Simulation summary

Crystal; Space group; System; experiment; Method; Free-carrier plasma frequency ωp [eV]
MgPd2Sn; Fm-3m; -; -; r2SCAN, from the optical spectrum; 7.56
Hf3Hg2B4; P-3m1; -; -; r2SCAN+rVV10, from the optical spectrum; 3.66
SrPt2Si2; I4/mmm; wavelength: 800, thickness: 10; -; PBE, from the optical spectrum; 5.43
iridium ditelluride; C2/m; -; IrTe2 (P-3m1): plasma energy 4.84 eV (roughly, in the basal plane, at 300 K, by optical reflectance, on a single crystal); r2SCAN, from the optical spectrum; 2.10
K2PtSn2; Cmmm; -; -; r2SCAN+rVV10, from the optical spectrum; 2.88
ZrAl3-type Pd3In; -; -; -; r2SCAN, from the optical spectrum; 3.26
TiW2B4; Immm; wavelength: 633, thickness: 10; -; PBEsol, from the optical spectrum; 5.92
NaPb3; Pm-3m; -; -; r2SCAN, from the optical spectrum; 7.21
NaBa2Tl9; P4/mmm; wavelength: 633, thickness: 10; -; PBEsol, from the optical spectrum; 4.81
CaBi2; Cmcm; -; -; r2SCAN+rVV10, from the optical spectrum; 5.05
NiAs-type rhodium monotelluride; -; wavelength: 633, thickness: 10; -; PBEsol, from the optical spectrum; 5.91
LiInSb; F-43m; -; -; r2SCAN, from the optical spectrum; 3.83
LiCdGa; P63/mmc; -; -; r2SCAN, from the optical spectrum; 6.53
MgAl6Si4; R-3c; -; -; r2SCAN, from the optical spectrum; 4.55
NaCu2S2; R-3m; -; -; r2SCAN, from the optical spectrum; 3.82
BaTh2P3; P-3m1; -; -; r2SCAN+rVV10, from the optical spectrum; 2.98